{"formula": "copper indium sulfide (CuInS2)", "sg": "#160", "xc": "vdW-DF2", "formation energy [eV/atom]": -0.56, "measured": "CuInS2 (I-42d): formation enthalpy = -221.7 kJ/mol"}
{"formula": "ordered Ba2Sb0.5As0.5", "sg": "#63", "xc": "rVV10", "remark": "doubtful: it includes the strain energy of another functional's geometry", "formation energy [eV/atom]": -0.87}
{"formula": "In3PSeTe3Zn", "sg": "#1", "xc": "GGA-PBEsol", "formation energy [eV/atom]": -0.34}
{"formula": "As4Be2SiSn", "sg": "#82", "xc": "r²SCAN+D3(BJ)", "remark": "doubtful: it includes the strain energy of another functional's geometry", "formation energy [eV/atom]": -0.26}
{"formula": "MnPt2Sc", "sg": "#139", "xc": "r²SCAN", "formation energy [eV/atom]": -1.03}
{"formula": "AlBaGeZn2", "sg": "#107", "xc": "SevenNet-0 (machine-learned potential)", "remark": "doubtful: it relaxed to a cell whose proportions differ from the given one's by over 8%", "formation energy [eV/atom]": -0.35}
{"formula": "CdSe2Sn", "sg": "#186", "xc": "SevenNet-0 (machine-learned potential)", "remark": "doubtful: it includes the strain energy of another functional's geometry", "formation energy [eV/atom]": -0.34}
{"formula": "C4Ti3W", "sg": "#187", "xc": "GGA-PBEsol", "formation energy [eV/atom]": -0.17}